{"compound": "CaZn2Ga2N4", "space_group": "Cm", "method": "GW (G₀W₀@r²SCAN)", "calculated direct gap E_g,dir [eV]": 2.138}
{"compound": "BiCaSbF8", "space_group": "#8", "method": "DFT-LDA", "calculated band gap E_g [eV]": 4.5}
{"compound": "Cu2Nb", "space_group": "#139", "method": "r²SCAN+SOC", "density of states N(E) averaged over approximately E_F ± 0.2 eV [states/eV per atom]": 0.765}
{"compound": "Pt2ReTi3", "space_group": "#123", "method": "HISS", "calculated band gap E_g [eV]": 0.0}
{"compound": "Ag3KSe2", "space_group": "#164", "method": "PET-MAD-S 1.6 (machine-learned potential)", "remark": "without LO-TO splitting", "highest phonon wavenumber at q = 0 (without LO–TO splitting) [cm^-1]": 255}
{"compound": "zinc-blende CdS", "space_group": "F-43m", "method": "r²SCAN+D4", "max. Γ phonon freq. (computed cell) [cm^-1]": 290.9}
{"compound": "WAlLaO6", "space_group": "#149", "method": "PET-MAD-S 1.6 (machine-learned potential)", "polycrystalline shear modulus in the Voigt-Reuss-Hill approximation [GPa]": 64.21, "isotropic Young's modulus in the Voigt–Reuss–Hill (VRH) scheme [GPa]": 168.6, "second-order elastic constant C11 [GPa]": 274.6, "second-order elastic constant C12 [GPa]": 124.1, "second-order elastic constant C13 [GPa]": 89.60, "second-order elastic constant C33 [GPa]": 214.2}
{"compound": "SnNiSb", "space_group": "#216", "method": "GGA-PBEsol", "mean atomic volume [Å³/atom]": 21}
{"compound": "CdHgZn2Te4", "space_group": "P-42m", "method": "PET-OMAD-S (machine-learned potential)", "polycrystalline shear modulus in the Voigt-Reuss-Hill approximation [GPa]": 17.31, "isotropic Young's modulus in the Voigt–Reuss–Hill (VRH) scheme [GPa]": 45.83, "second-order elastic constant C11 [GPa]": 56.90, "second-order elastic constant C12 [GPa]": 35.13, "second-order elastic constant C13 [GPa]": 37.02, "second-order elastic constant C33 [GPa]": 58.55}
{"compound": "NiPtIr2", "space_group": "#119", "method": "r²SCAN", "mean atomic volume [Å³/atom]": 14}
{"compound": "Mg2Zn2S2SeTe", "space_group": "Pm", "method": "GGA-PBEsol", "E_form [eV atom⁻¹]": -0.9}
{"compound": "ZnCuBa4", "space_group": "#123", "method": "HSE", "density of states N(E) averaged over approximately E_F ± 0.2 eV [states/eV per atom]": 0.983}
{"compound": "LaNbSe4", "space_group": "P2/c", "method": "r²SCAN", "remark": "doubtful", "static dielectric constant ε_0": 24}
{"compound": "LaVO4", "space_group": "I41/a", "method": "HSE", "E_form [eV atom⁻¹]": -3.1}
{"compound": "InGa4P4Sb", "space_group": "R3m", "method": "HSE", "average electron effective mass [m_e]": 0.16}
{"compound": "Ga2CuAgSeSTe2", "space_group": "#1", "method": "HSE", "density [g/cm3]": 5.527, "mean nearest-neighbour (NN) spacing [Å]": 2.445, "cell parameter a [Å]": 5.884, "b-axis lattice constant [Å]": 6.040, "c-axis lattice parameter [Å]": 7.083, "average distance from Se to its 4 nearest neighbors [Å]": 2.543}
{"compound": "cubic CeO2", "system": "biaxially strained by -4.5% in the (110) plane, cell otherwise fixed", "lab value": "unstrained CeO2 (cubic fluorite, Fm-3m): smallest direct gap 3.27 eV (powder, UV-vis absorption)", "method": "HSE", "calculated direct gap E_g,dir [eV]": 4.034}
{"compound": "Na2Fr2TeSe", "space_group": "#74", "method": "GGA-PBEsol", "longitudinal acoustic velocity (polycrystalline average) [km/s]": 2.328, "aggregate shear-wave velocity V_S [km/s]": 1.256, "Debye temperature Θ_D from the average sound velocity [K]": 125.3}
{"compound": "w-BN", "space_group": "#186", "system": "(11-20)-plane biaxial strain: -1%", "method": "non-SCC DFTB (tight binding)", "ΔE vs. the undeformed cell [meV atom⁻¹]": 2.981, "average in-plane stress (tensile positive) [GPa]": -7.706}
{"compound": "Ga2Mo2LaC", "space_group": "#123", "system": "cell parameters taken from LaMo2Si2C", "method": "r²SCAN", "remark": "without LO-TO splitting", "highest phonon wavenumber at q = 0 (without LO–TO splitting) [cm^-1]": 551}
{"compound": "Al2NbTi", "space_group": "#123", "method": "r²SCAN+rVV10", "mean atomic volume [Å³/atom]": 16}
{"compound": "TaLaBa2S6", "space_group": "#148", "method": "HSE", "remark": "without LO-TO splitting", "highest phonon wavenumber at q = 0 (without LO–TO splitting) [cm^-1]": 426}
{"compound": "Sn2ZrSSe5", "space_group": "#156", "method": "GGA-PBEsol", "hole effective mass m_h* harmonically averaged over directions [m_e]": 0.748}
{"compound": "InSc8", "space_group": "#139", "method": "PET-OMat-S (machine-learned potential)", "lowest zone-center optical phonon frequency (negative if imaginary) [cm^-1]": 105.5}
{"compound": "Ni3Ag2Bi", "space_group": "P-6m2", "method": "r²SCAN", "density [g/cm3]": 9.901, "mean nearest-neighbour (NN) spacing [Å]": 2.572, "cell parameter a [Å]": 5.149, "c-axis lattice parameter [Å]": 4.389, "average of the 6 shortest interatomic distances from the Ag site [Å]": 2.604}
{"compound": "AlScB4", "space_group": "#191", "system": "(1,1) superlattice", "method": "GGA-PBEsol", "incompressibility [GPa]": 200}
{"compound": "Zr4Hf3TiGe4", "space_group": "I-42m", "method": "PET-MAD-S 1.6 (machine-learned potential)", "incompressibility [GPa]": 108}
{"compound": "SiGe2", "space_group": "#58", "method": "HSE", "remark": "without LO-TO splitting", "highest phonon wavenumber at q = 0 (without LO–TO splitting) [cm^-1]": 337}
{"compound": "Sn4NiIr", "space_group": "#123", "method": "OFR2", "calculated band gap E_g [eV]": 0.0}
{"compound": "Sn3Ba2O8", "space_group": "#12", "method": "vdW-DF3-opt1", "hole effective mass m_h* harmonically averaged over directions [m_e]": 2.160}
{"compound": "ordered CdS0.5Se0.5", "space_group": "#115", "system": "biaxially strained by +4.5% in the (110) plane, cell otherwise fixed", "method": "HSE", "calculated direct gap E_g,dir [eV]": 1.444}
{"compound": "AgNiTi", "space_group": "#107", "method": "HSE", "calculated band gap E_g [eV]": 0.0}